First-principles data

## RuCr₂BaO₆ (#12)
r2SCAN+U results
cell volume per atom: 14.2 Å³/atom

## MnMo (#227)
DFT (r2SCAN) results
cell volume per atom: 14.5 Å³/atom

## PdCr₃ (#223)
DFT (r2SCAN) results
cell volume per atom: 14.4 Å³/atom

## GaPdS₃ (#44)
r2SCAN+rVV10 results
cell volume per atom: 21.7 Å³/atom

## Nb₃Ga₃Sb₅O₁₇ (#2), without spin polarization
r2SCAN+rVV10 results
cell volume per atom: 13.2 Å³/atom

## Bi₂CaSiO₆ (#36)
r2SCAN+rVV10 results
cell volume per atom: 14.2 Å³/atom

## Al₂VLa (#63)
DFT (r2SCAN) results
cell volume per atom: 22.0 Å³/atom

## Cr₂CoCuTe₆ (#8)
r2SCAN+rVV10 results
cell volume per atom: 24.7 Å³/atom

## Ta4Ge (I-4)
DFT (r2SCAN) results
cell volume per atom: 17.6 Å³/atom

## Ru₂Ba₃P₄ (#15)
DFT (r2SCAN) results
cell volume per atom: 26.0 Å³/atom

## V₂NbO₆ (#1)
r2SCAN+U results
cell volume per atom: 11.4 Å³/atom

## Hf3B (Pnma)
DFT (r2SCAN) results
cell volume per atom: 17.7 Å³/atom

## CrBF₆ (#13)
r2SCAN+U results
cell volume per atom: 10.5 Å³/atom

## PbSi₆ (#11)
DFT (r2SCAN) results
cell volume per atom: 22.3 Å³/atom

## TlPr2MnTe5 (P1)
DFT (r2SCAN) results
cell volume per atom: 33.8 Å³/atom

## CrAlO₄F (#15)
r2SCAN+rVV10 results
cell volume per atom: 11.8 Å³/atom

## Ni₄CuSe₅ (#51)
r2SCAN+rVV10 results
cell volume per atom: 16.5 Å³/atom

## Au2Hf2O5 (Pmn21)
DFT (r2SCAN) results
cell volume per atom: 14.1 Å³/atom

## Zr2CoRh5 (P4/mmm)
DFT (r2SCAN) results
cell volume per atom: 15.0 Å³/atom

## Mg3B2N4 (Pmm2)
DFT (r2SCAN) results
cell volume per atom: 9.4 Å³/atom

## Cu2Co3O4 (Pca21)
r2SCAN+U results
cell volume per atom: 12.0 Å³/atom

## CoAuSe2 (R-3m), no spin
r2SCAN+rVV10 results
cell volume per atom: 19.4 Å³/atom

## RhInSb2 (Cmce)
r2SCAN+rVV10 results
cell volume per atom: 22.6 Å³/atom

## Ga (#63)
DFT (r2SCAN) results
cell volume per atom: 20.0 Å³/atom
experiment: Ga (Cmce): volume 19.59 Å³/atom (diffraction)

## In₂PdSiSe₆ (#144)
r2SCAN+rVV10 results
cell volume per atom: 26.7 Å³/atom

## MgHoPS (#156), without spin polarization
r2SCAN+rVV10 results
cell volume per atom: 22.9 Å³/atom

## CoMgC (#156)
DFT (r2SCAN) results
cell volume per atom: 13.7 Å³/atom

## SnPbRbCs (#15)
r2SCAN+rVV10 results
cell volume per atom: 45.9 Å³/atom

## CuK₃Sb₂ (#4), without spin polarization
DFT (r2SCAN) results
cell volume per atom: 35.1 Å³/atom

## IrCu₂Sr₂O₅ (#2)
DFT (r2SCAN) results
cell volume per atom: 13.2 Å³/atom

## RuMn₃TiP₄ (#63)
r2SCAN+rVV10 results
cell volume per atom: 13.8 Å³/atom

## Al2V3O6 (Fddd)
r2SCAN+U results
cell volume per atom: 9.7 Å³/atom